First-principles data

MACE-MPA-0+D3(BJ) (machine-learned potential) predicts that Al2SeS [R3m] has an atomic volume of 23.4 A^3/atom. GGA-PBE gives Mg1 O4 Sn1 Zn2 [P-42m, no. 111] (pressurized to 4 GPa) an atomic volume of 13.5 A^3/atom. AM05 predicts that Ir2P [Fm-3m] has an atomic volume of 14.0 A^3/atom. Experimentally, it has a volume of 14.19 Å³/atom (diffraction). PET-MAD-S 1.6 (machine-learned potential) gives Na2Li2TeSe3 [P3m1] (at 0.5 GPa) an atomic volume of 23.3 A^3/atom.